DFT results

GGA-PBE run on Nb4CoP (space group P4/mcc, tetragonal) finished: largest on-site spin moment = 0.000 μ_B
GGA-PBE run on La2NiO4 (space group Fmmm, orthorhombic) finished: largest on-site spin moment = 1.265 μ_B; vs experiment: La2NiO4 (phase not stated): ordered moment = 1.68 μB (for Ni, neutron diffraction)
GGA-PBEsol run on K2MoAgBr6 (space group Fm-3m) finished: largest on-site spin moment = 2.398 μ_B
LDA run on CoNiBr4, sheet, +0.75% biaxial strain in its plane finished: largest on-site spin moment = 2.279 μ_B, E_strained − E_unstrained = 0.817 meV/atom, mean normal membrane stress (tension positive) = 0.477 N/m
r²SCAN run on Sr2Fe2O5 (space group Cc, monoclinic) finished: largest on-site spin moment = 3.990 μ_B; vs experiment: Sr2Fe2O5 (Pnma): ordered moment = 4.5 μB (for Fe, 77 K)
PBE+U run on EuCo12B6 (space group R-3m, rhombohedral) finished: largest on-site spin moment = 6.660 μ_B
GGA-PBEsol run on perovskite KCoF3 (space group Pm-3m) finished: largest on-site spin moment = 2.539 μ_B; vs experiment: ordered moment = 3.3 μB (perovskite, for Co)
LDA run on MnP-type FeAs (space group Pnma, orthorhombic), (010) plane strained biaxially by -2.4% (remark: doubtful: the smearing may have much effect on the result) finished: largest on-site spin moment = 0.539 μ_B; vs experiment: unstrained FeAs (orthorhombic MnP-type, Pnma): ordered moment = 0.5 μB (powder, for Fe, 12 K, neutron diffraction)
GGA-PBEsol run on FeCo2Ga (space group Cmmm, orthorhombic), (001) plane strained biaxially by +1% finished: largest on-site spin moment = 2.750 μ_B, E_strained − E_unstrained = 1.466 meV/atom, half-trace of the in-plane stress tensor (compression negative) = 2.211 GPa
GGA-PBE run on Co2PbSb (space group Amm2) finished: largest on-site spin moment = 1.150 μ_B
HSE06 run on Na2NiCl4 (space group I41/amd, tetragonal), alternating spin-up and spin-down (001) planes finished: largest on-site spin moment = 1.603 μ_B
rev-vdW-DF2 run on Sn2FeNbO6 (space group Pmm2, orthorhombic) finished: largest on-site spin moment = 3.879 μ_B